First-principles data

At the DFT (PBE) level, Mn2HgS3 (space group Imm2) (NM calculation) shows a mean atomic volume of 19 Å³ per atom. At the SevenNet-0 (machine-learned potential) level, Pr2S2Te (space group I4/mmm) (at 2 GPa) shows a mean atomic volume of 29 Å³ per atom. According to MACE-MPA-0 (machine-learned potential), GeSnO4 (space group P21/c) has a mean atomic volume of 11 Å³ per atom. According to MACE-MPA-0 (machine-learned potential), ordered CdS0.5Se0.5 (space group P3m1) has a mean atomic volume of 28 Å³ per atom. According to PET-OMat-S (machine-learned potential), Pt2PdNiGe4 (space group Pm) (under an applied pressure of 3 GPa) has a mean atomic volume of 16 Å³ per atom. When TiS2 (C2/m) at ambient pressure is measured, the volume is 39.12 Å³/atom (diffraction). At the GFN1-xTB (tight binding) level, cubic TiS2 (under an applied pressure of 4 GPa) shows a mean atomic volume of 17 Å³ per atom. At the GFN1-xTB (tight binding) level, B3AlP4 (space group P-4m2) shows a mean atomic volume of 14 Å³ per atom. At the EAM (force field) level, D03 Fe3Ni shows a mean atomic volume of 12 Å³ per atom. According to EAM (force field), ZrMoCu6 (space group Pmm2) has a mean atomic volume of 13 Å³ per atom. At the r2SCAN meta-GGA level, CuAu-I-type GaAs0.5Sb0.5 (biaxially strained by -1.2% in the (001) plane) shows a mean atomic volume of 25 Å³ per atom. According to PET-OMat-S (machine-learned potential), ordered Ga0.5Al0.5As (space group Cm) (biaxially strained by +2% in the (001) plane) has a mean atomic volume of 24 Å³ per atom. When unstrained PbTe (Fm-3m) is measured, the volume is 33.73 Å³/atom (diffraction). At the DFT-LDA level, B1 PbTe (biaxially strained by +2.4% in the (111) plane) shows a mean atomic volume of 33 Å³ per atom.